DFT results

crystal & symmetry & system & method & calculated energy gap [eV] & lab value \\
\hline
AgBaP & P6̄m2, No. 187 & -3% uniaxial strain parallel to [0001] & WC & 0.00 & - \\
ZnSc4P4S & R3m & - & GW (G₀W₀@r2SCAN) & 2.30 & - \\
Al2PAs & P3m1 & - & HSE & 2.43 & - \\
Cu₂PtZn₃ & P4/mmm, No. 123 & at the lattice parameters of PtAu₂Zn₃ & HSE & 0.00 & - \\
ordered Ga₀.₂Al₀.₈Sb & I4̄, No. 82 & - & r²SCAN & 1.40 & Ga0.2Al0.8Sb (alloy, F-43m): band gap 1.49 eV (300 K, cast ingot, p-type 8.6e17 to 2.8e18 cm-3, optical) \\
Br₈MgPb₂Zn & C2/m, No. 12 & - & HLE17 & 3.57 & - \\
O₆SnTeZn & P312, No. 149 & - & SCAN+rVV10 & 1.90 & - \\
β-Sn3N4 & P63/m & - & GLLB-SC & 1.25 & Sn3N4 (γ, spinel, Fd-3m): band gap 1.55 eV \\
KSeO₂F (potassium fluoroselenite) & P2₁/m, No. 11 & +0.8% uniaxial strain parallel to [100] & evGW0@r2SCAN & 7.54 & - \\
S₅SeZr₃ & R3, No. 146 & (0001) plane strained biaxially by -0.5% & SCAN+rVV10 & 1.16 & - \\
AlB2-type niobium diboride & - & (101̄0) plane strained biaxially by -1.6% & PBEsol+DMFT & 0.00 & unstrained NbB2 (P6/mmm): band gap 0 eV (a metal, no gap) \\
TaNbAsP & Pmm2 & -1% biaxial strain in the (001) plane & r²SCAN & 0.00 & - \\